{"formula": "orthorhombic caesium tetrachloromercurate", "sg": "No. 62", "xc": "r2SCAN+D3", "calculated Eg (direct) [eV]": 3.41}
{"formula": "orthorhombic BiMg2O6V", "sg": "No. 62", "xc": "DFT-PBEsol", "remark": "of the electrons alone, at long wavelengths", "RI": 2.03, "birefringence Δn": 0.151}
{"formula": "zircon-type LuVO4", "sg": "I41/amd", "xc": "r2SCAN+D3", "lattice constant a [Å]": 6.995, "cell length c [Å]": 6.203, "lab value": "a = 7.023, c = 6.231 Å (powder XRD at ambient conditions)"}
{"formula": "orthorhombic nickel sulphate", "sg": "No. 63", "xc": "PET-OMATPES (a learned potential that was trained on r2SCAN), at its own relaxed structure and not DFT's", "enthalpy of formation [eV/atom]": -1.4, "lab value": "formation enthalpy -213 kcal/mol, or -1.539 eV/atom (298 K, dissociation pressure)"}